Computed values

Task: estimate the r2SCAN result for Pb<sub>2</sub>VO<sub>4</sub> (I4/mmm) (remark: without LO-TO splitting).
Answer: highest optical phonon frequency at Γ 526 cm^-1

Q: What does PBEsol give for VW<sub>3</sub>O<sub>8</sub> (Imm2)?
A: The calculated energy gap is 0.00 eV.

Q: What does PBEsol give for Ta<sub>3</sub>Ti<sub>4</sub> (I4/mmm)?
A: The calculated energy gap is 0.00 eV.

Q: What does rev-vdW-DF2 give for Ag<sub>2</sub>S<sub>3</sub> (Immm)?
A: The electronic density of states near the Fermi level (within about 0.2 eV) is 0.447 states/eV per atom.

Q: What does SevenNet-0 (machine-learned potential) give for Li<sub>2</sub>BeSiTe<sub>4</sub> (Ama2)?
A: The volume is 27.6 Å³/atom.

Q: What does rev-vdW-DF2 give for W<sub>3</sub>MnSe<sub>8</sub> (R-3m)?
A: The volume is 20.5 Å³/atom.

Task: estimate the PBEsol result for Mn<sub>4</sub>FeCoAl<sub>6</sub> (Amm2).
Answer: volumetric mass density 5.684 g cm⁻³, mean nearest-neighbour distance 2.465 angstrom, cell length a 5.872 angstrom, b-axis lattice constant 4.044 angstrom, c-axis lattice parameter 12.21 angstrom and average first-shell bond length around the Mn site 2.644 angstrom

Task: estimate the PBEsol result for LiNa<sub>2</sub>AgO<sub>2</sub> (I4/mmm).
Answer: elastic stiffness coefficient c<sub>33</sub> 254.7 GPa, elastic stiffness coefficient c<sub>44</sub> 16.20 GPa, Poisson's ratio (Hill) 0.254, longitudinal acoustic velocity (polycrystalline average) 4.974 km/s, shear sound speed (polycrystalline) 2.856 km/s and Debye temperature from elastic wave velocities 385.7 K

Q: What does Stillinger-Weber (force field) give for cubic CdS (F-43m) (+2% strain applied along the [110] axis)?
A: The elastic strain energy is 3.147 meV per atom and the tension-positive uniaxial stress is 2.015 GPa.

Q: What does GW (G0W0 from LDA) give for InAlPAs (Pmm2) (+3% strain applied along the [001] axis)?
A: The calculated energy gap is 1.34 eV.

Q: What does PBEsol give for V<sub>3</sub>Hf<sub>3</sub>GeSi<sub>2</sub> (P-62m)?
A: The enthalpy of formation is -0.28 eV per atom.

Task: estimate the r2SCAN result for CaZn<sub>7</sub>O<sub>12</sub> (Im-3).
Answer: electronic density of states near the Fermi level (within about 0.4 eV) 0.704 states/eV per atom

Task: estimate the PBEsol result for Nb<sub>3</sub>Ta<sub>2</sub>Mo<sub>4</sub> (P-3m1).
Answer: elastic stiffness coefficient c<sub>44</sub> 106.5 GPa, Poisson's ratio (Hill) 0.339, longitudinal acoustic velocity (polycrystalline average) 5.465 km/s, shear sound speed (polycrystalline) 2.698 km/s and Debye temperature from elastic wave velocities 354.8 K

Q: What does HSE06 give for Zr<sub>3</sub>GeAs (Cmcm)?
A: The electronic density of states near the Fermi level (within about 0.2 eV) is 0.502 states/eV per atom, the modulus of rigidity (Hill average) is 45.05 GPa, the Young's modulus E in the Hill approximation is 120.2 GPa, the Poisson's ratio (Hill) is 0.334, the longitudinal acoustic velocity (polycrystalline average) is 5.202 km/s and the shear sound speed (polycrystalline) is 2.599 km/s.

Task: estimate the LDA result for KSnS<sub>2</sub> (R-3m).
Answer: enthalpy of formation -0.95 eV per atom

Task: estimate the r2SCAN result for Sn<sub>4</sub>Ge<sub>3</sub>Si<sub>3</sub> (Imm2) (under biaxial strain of -3% in the (001) plane).
Answer: cell length a 4.071 angstrom, b-axis lattice constant 4.092 angstrom, c-axis lattice parameter 30.64 angstrom, volumetric mass density 5.055 g cm⁻³, mean nearest-neighbour distance 2.515 angstrom and d<sub>min</sub>(Si–first shell) 2.405 angstrom

Q: What does HSE06 give for zincblende SiSn (biaxially strained by +1.5% in the (111) plane, cell otherwise fixed)?
A: The average electron effective mass is 0.14 m_e.

Q: What does r²SCAN+D3(BJ) give for SbCl<sub>5</sub> (P2<sub>1</sub>/c)?
A: The cell length a is 9.544 angstrom, the b-axis lattice constant is 11.86 angstrom, the c-axis lattice parameter is 12.25 angstrom, the volumetric mass density is 3.020 g cm⁻³, the mean nearest-neighbour distance is 2.369 angstrom and the lattice parameter β (conventional cell) is 108.5 deg.

Task: estimate the PBEsol result for Re<sub>4</sub>Fe<sub>2</sub>PtNi<sub>3</sub> (P4mm) (at the lattice parameters of Mn<sub>4</sub>Fe<sub>2</sub>PtNi<sub>3</sub>).
Answer: net magnetization 0.42 μB/atom

Task: estimate the MACE-MPA-0 (machine-learned potential) result for YNiLi (Pmma) (remark: doubtful: it relaxed to a cell whose proportions differ from the given one's by over 8%).
Answer: enthalpy of formation -0.21 eV per atom

Q: What does v2-sregTM give for U<sub>2</sub>Ni<sub>3</sub>Al (P6<sub>3</sub>/mmc)?
A: The net magnetization is 0.50 μB/atom.

Q: What does r2SCAN give for GaB<sub>4</sub>As<sub>3</sub>P<sub>2</sub> (R3m)?
A: The volumetric mass density is 4.607 g cm⁻³, the mean nearest-neighbour distance is 2.050 angstrom, the cell length a is 3.416 angstrom and the c-axis lattice parameter is 42.77 angstrom.

Q: What does PBEsol give for Y6CoBiSb (P-6) (+1% biaxial strain in the (10-10) plane)?
A: The elastic strain energy is 1.635 meV per atom and the ⟨σ<sub>∥</sub>⟩ (tension positive) is 0.967 GPa.

Q: What does HSE06 give for CuHg2InS4 (Cm) (-3.6% biaxial strain in the (100) plane, other dimensions held)?
A: The calculated energy gap is 0.78 eV.

Q: What does mTASK give for Mo<sub>2</sub>WAl<sub>3</sub>O<sub>12</sub> (C2/m)?
A: The electronic density of states near the Fermi level (within about 0.4 eV) is 0.149 states/eV per atom.

When InS (Pnnm) is measured, the smallest direct gap is 2.44 eV (single crystal, 300 K, optical measurements).
Q: What does DD-RSH-CAM give for InS (P4<sub>1</sub>2<sub>1</sub>2)?
A: The calculated minimum direct energy gap is 3.234 eV and the optical transition energy (median) is 5.790 eV.

Q: What does PET-OMat-S (machine-learned potential) give for Ag3TaSSe3 (R3m) (-2% biaxial strain in the (11-20) plane)?
A: The elastic strain energy is 2.837 meV per atom and the ⟨σ<sub>∥</sub>⟩ (tension positive) is -0.779 GPa.

Q: What does PBEsol+DMFT give for Cr<sub>3</sub>NiN (P-4m2) (at the lattice parameters of Cr<sub>3</sub>PtN)?
A: The largest screened d-shell local moment in the paramagnetic phase is 1.061 Bohr magnetons, the maximum instantaneous local moment of a d shell is 2.342 Bohr magnetons and the m*/m<sub>band</sub> is 2.139.

Task: estimate the PET-OMAD-S (machine-learned potential) result for ZrVPd2Si4 (Pmmm).
Answer: bulk modulus B 161 GPa

Q: What does MS1 give for Ir2P5O12 (C2/m) (remark: doubtful: the average over energy may be far from the value at the Fermi level itself, and can even change the other way)?
A: The electronic density of states near the Fermi level (within about 0.4 eV) is 0.117 states/eV per atom.

Task: estimate the HSE06 result for CdPb<sub>3</sub>Zn<sub>4</sub>Se<sub>8</sub> (P3m1) (at the lattice parameters of CdHg<sub>3</sub>Zn<sub>4</sub>Se<sub>8</sub>).
Answer: calculated energy gap 1.15 eV

Q: What does PBEsol give for NaAuS2 (Cmcm)?
A: The enthalpy of formation is -0.46 eV per atom.